Computed values

| Crystal | Space group | Functional | Computed electronic band gap [eV] | experiment |
|---|---|---|---|---|
| orthorhombic BeF3K | No. 19 | HSE | 9.40 | - |
| cubic MgRh2Tl | No. 225 | r²SCAN | 0.00 | - |
| monoclinic Ge2Na6O7 | No. 15 | r²SCAN | 3.55 | - |
| monoclinic Cr3H2O6 | No. 8 | r²SCAN+U | 0.15 | - |
| polar orthorhombic O2Zr | - | r²SCAN | 4.40 | O2Zr (P21/c): band gap = 5.5 eV |
| HfTi2O6 | P312 | r²SCANh | 3.23 | - |
| orthorhombic Cu2GeMnS4 | No. 31 | r²SCAN+rVV10 | 1.03 | band gap = 2.21 eV |
| orthorhombic Bi3Br2O4 | No. 65 | r²SCAN+rVV10 | 0.19 | - |
| rhombohedral AgF6GaTl2 | No. 148 | r²SCAN+rVV10 | 3.40 | - |
| tetragonal AgI2Tl | No. 140 | HSE | 2.24 | - |
| monoclinic BeCaN3P | No. 9 | r²SCAN | 3.59 | - |
| cubic F3PdTl | No. 221 | HSE | 3.44 | - |
| triclinic Li4O5Te | No. 2 | HSE | 4.90 | - |
| NaGeB3 | Cm | DD-RSH-CAM with spin-orbit coupling | 2.99 | - |
| hexagonal Co2HfSi | No. 194 | r²SCAN+rVV10 | 0.00 | - |
| rhombohedral CsF6Ta | No. 148 | HSE | 8.69 | - |
| tetragonal BaO4W | - | PBE0 | 7.19 | - |
| hexagonal BiRb3 | - | HSE | 0.29 | - |
| hexagonal Br3RbV | No. 194 | HSE | 4.08 | - |
| Li2CrO3 | Fddd | HSE | 2.55 | - |
| orthorhombic Ca3S4Sn | No. 31 | HSE | 0.54 | - |
| monoclinic AsCoLiO4 | No. 14 | HSE | 4.12 | - |
| orthorhombic AlF6KNi | No. 74 | r²SCAN+U | 5.20 | - |
| trigonal LiO3YZn | No. 156 | HSE | 3.96 | - |
| Rb2Li4Te3 | I4/mmm | DD-r²SCANH with spin-orbit coupling | 3.85 | - |
| orthorhombic O3PRb | No. 20 | HSE | 6.98 | - |
| BaCd2P2 | I4/mmm | HSEsol | 0.51 | BaCd2P2 (P-3m1): band gap = 1.46 eV (powder, photoluminescence) |
| orthorhombic FeLiMnO3 | No. 20 | HSE | 2.92 | - |
| orthorhombic CaO4W | No. 63 | HSE | 6.48 | - |
| tetragonal O5S2Ti2Y2 | No. 139 | HSE | 1.98 | band gap = 1.9 eV (Ruddlesden-Popper type layered perovskite, tetragonal, powder, UV-vis diffuse reflectance spectroscopy) |
| orthorhombic Pt3Rb2S4 | No. 69 | HSEsol | 2.40 | - |
| monoclinic Cu2MnO4 | No. 14 | r²SCAN | 0.28 | - |